First-principles data

HSE06 gives a 2D sheet of FeBr$_{2}$ a maximum site-projected spin moment of 3.617 μ_B.
PBE gives cubic Cr$_{3}$PtN (Pm$\bar{3}$m) ((111) biaxial strain, ε = +1.2%) an atomic volume of 11.5 Å3/atom.
GFN1-xTB (tight binding) gives InB5As6 (Amm2) (at 6 GPa) (remark: doubtful: it relaxed to a cell whose proportions differ from the given one's by over 8%) a density of states N(E) averaged over approximately E$_{F}$ ± 0.4 eV of 0.213 states/eV per atom.
rigid-ion Morse (force field) predicts that tetragonal Ba$_{2}$ZrSnO$_{6}$ (P4/mmm) (remark: without LO-TO splitting) has a top zone-centre optical mode of 846 cm-1.
PET-MAD-S 1.6 (machine-learned potential) gives monoclinic TiGeSi (C2/c) ((001) biaxial strain, ε = +0.8%) an atomic volume of 15.0 Å3/atom.
PBE+D3(BJ) gives W2S3Se (P-6m2) an enthalpy of formation of -0.84 eV per atom.
PBE gives CdZn5O6 (Cm) (+2% uniaxial strain along [100]) an electron band mass of 0.09 m_e.
MACE-MPA-0 (machine-learned potential) gives orthorhombic Fe$_{3}$PdPt$_{3}$Ni$_{5}$ (Pmmm) (remark: without LO-TO splitting) a top zone-centre optical mode of 245 cm-1.
PBE predicts that orthorhombic SrSnS$_{3}$ (Amm2) (at 1.5 gigapascals) has a first-shell Sn bond distance (max.) of 2.630 angstrom and a ΔV/V$_{0}$ of -2.732 %.
PBEsol predicts that monoclinic GeSi$_{13}$ (Cm) has a min. Ge–1NN distance of 2.385 angstrom and a first-shell Ge bond distance (max.) of 2.397 angstrom.
GFN1-xTB (tight binding) gives Al7P3As2Sb2 (R3m) (-3% biaxial strain in the (0001) plane) an atomic volume of 21.5 Å3/atom.
WC gives monoclinic Pb$_{4}$Mg$_{4}$S$_{7}$Se (Cm) an electron band mass of 0.62 m_e.
revPBE gives trigonal InAlN$_{2}$ (P3m1) ((0001) biaxial strain, ε = -0.5%) an E(ε) − E(0) of 0.610 meV atom⁻¹ and a mean biaxial stress (tension positive) of -1.443 GPa.
Experiment gives unstrained Cd5SeTe4 (alloy, F-43m) a band gap of 1.43 eV (photoluminescence). HSE06@PBE predicts that tetragonal Cd$_{5}$SeTe$_{4}$ (I$\bar{4}$) (uniaxial strain ∥ [110]: +1.5%) has a calculated lowest direct bandgap of 1.377 eV.
LAK gives PdNiGaAl (P4mm) a density of states N(E) averaged over approximately E$_{F}$ ± 0.2 eV of 0.345 states/eV per atom and a Fermi velocity averaged over the Fermi surface of 8.397 10⁵ m/s.
As measured, InSb (F-43m) has a shear modulus of 22.1 GPa (isotropic average of measured elastic constants), a Young's modulus of 61.9 GPa (zincblende, isotropic polycrystal average), a C11 of 67.17 GPa (zincblende, single crystal, 298 K), a C12 of 36.7 GPa (zincblende, 298 K), a C44 of 30.2 GPa (ZnS type, single crystal, adiabatic) and a Poisson's ratio of 0.298 (isotropic average of measured elastic constants). LDA gives zinc blende InSb (F$\bar{4}$3m) a shear modulus (VRH average) of 22.12 GPa, a VRH Young's modulus of 57.17 GPa, an elastic modulus C$_{11}$ of 65.94 GPa, an elastic modulus C$_{12}$ of 35.87 GPa, an elastic modulus C$_{44}$ of 28.65 GPa and a Poisson's ratio (Voigt–Reuss–Hill average) of 0.292.
In the lab, unstrained VNi3 (I4/mmm) shows a volume of 11.14 Å³/atom (diffraction). PET-OMat-S (machine-learned potential) predicts that D022 VNi$_{3}$ (uniaxial strain ∥ [001]: +0.5%) has an atomic volume of 11.2 Å3/atom.
PBE predicts that trigonal GaAl$_{2}$ (P$\bar{3}$m1) (uniaxial strain ∥ [0001]: -1.5%) (remark: doubtful) has a min. Ga–1NN distance of 2.881 angstrom and a first-shell Ga bond distance (max.) of 2.906 angstrom.
PBEsol gives CoNiSi2 (Pmc21) (-2.4% biaxial strain in the (001) plane) a density of states N(E) averaged over approximately E$_{F}$ ± 0.2 eV of 0.355 states/eV per atom, an E(ε) − E(0) of 11.84 meV atom⁻¹ and a mean biaxial stress (tension positive) of -6.826 GPa.
LDA predicts that tetragonal CaCdO$_{2}$ (P4/mmm) has an enthalpy of formation of -2.47 eV per atom.
rev-vdW-DF2 predicts that hexagonal FeNbSe$_{4}$ (P$\bar{6}$m2) ((0001) biaxial strain, ε = -1.2%) has an a-axis length of 3.351 angstrom, a unit-cell edge length c of 12.30 angstrom, a mass per unit volume of 6.450 g/cc, an average nearest-neighbor distance ⟨d$_{NN}$⟩ of 2.502 angstrom, a min. Fe–1NN distance of 2.416 angstrom and a first-shell Fe bond distance (max.) of 2.416 angstrom.
MACE-MPA-0 (machine-learned potential) predicts that orthorhombic Re$_{2}$MoO$_{9}$ (Cmmm) has a lowest q = 0 optical phonon frequency ν$_{opt}$ (minus sign if imaginary) of -93.29 cm-1.
PBE+D3(BJ) gives hexagonal In$_{2}$SeS (P$\bar{6}$m2) (P$\bar{6}$m2 ordered phase, 0% dissimilar pairs) an atomic volume of 27.9 Å3/atom.
LDA predicts that trigonal HfTi$_{3}$AlN$_{3}$ (P$\bar{3}$m1) (uniaxial strain ∥ [0001]: -0.5%) has a calculated VBM–CBM gap of 0.00 eV.
r²SCAN predicts that monoclinic Zr$_{3}$NbMo$_{2}$N$_{6}$ (Cm) ((010) biaxial strain, ε = -1%) has an a-axis length of 15.39 angstrom, a cell parameter along the b axis of 3.125 angstrom, a unit-cell edge length c of 5.656 angstrom, a mass per unit volume of 7.846 g/cc, an average nearest-neighbor distance ⟨d$_{NN}$⟩ of 2.190 angstrom and a min. Mo–1NN distance of 2.194 angstrom.
PBEsol predicts that Zr2WVO8 (Cmmm) (-1% biaxial strain in the (001) plane) has a density of states N(E) averaged over approximately E$_{F}$ ± 0.4 eV of 0.454 states/eV per atom, a degree of spin polarisation around E$_{F}$ of 75.75 %, a maximum site-projected spin moment of 1.621 μ_B, an E(ε) − E(0) of 1.641 meV atom⁻¹ and a mean biaxial stress (tension positive) of -1.887 GPa.
PBE+D3(BJ) predicts that MgCuO2 (P4mm) has an enthalpy of formation of -1.42 eV per atom.
In experiments on NiSi2 (Fm-3m), the volume is 13.17 Å³/atom (diffraction). LDA predicts that cubic NiSi$_{2}$ (Fm$\bar{3}$m) has an atomic volume of 12.8 Å3/atom.
WC predicts that orthorhombic CsKFe$_{4}$As$_{4}$ (Cmmm) has a calculated VBM–CBM gap of 0.00 eV.
PBEsol gives MnCoPtNi (Pmmm) (+1.5% biaxial strain in the (001) plane) an a-axis length of 3.642 angstrom, a cell parameter along the b axis of 3.664 angstrom, a unit-cell edge length c of 3.627 angstrom, a mass per unit volume of 12.61 g/cc, an average nearest-neighbor distance ⟨d$_{NN}$⟩ of 2.570 angstrom and a min. Pt–1NN distance of 2.570 angstrom.
PBE predicts that PdAg4Cd2In (R-3m) (at 1.5 GPa) has an a-axis length of 4.698 angstrom, a unit-cell edge length c of 23.33 angstrom, a mass per unit volume of 9.805 g/cc, an average nearest-neighbor distance ⟨d$_{NN}$⟩ of 2.838 angstrom, a min. Ag–1NN distance of 2.795 angstrom and a first-shell Ag bond distance (max.) of 3.385 angstrom.
LDA predicts that monoclinic TaSiC$_{2}$ (Pm) has an a-axis length of 5.655 angstrom, a cell parameter along the b axis of 3.182 angstrom, a unit-cell edge length c of 13.15 angstrom, a mass per unit volume of 8.178 g/cc, an average nearest-neighbor distance ⟨d$_{NN}$⟩ of 1.921 angstrom and an angle β between the conventional lattice vectors a and c of 91.22 degrees.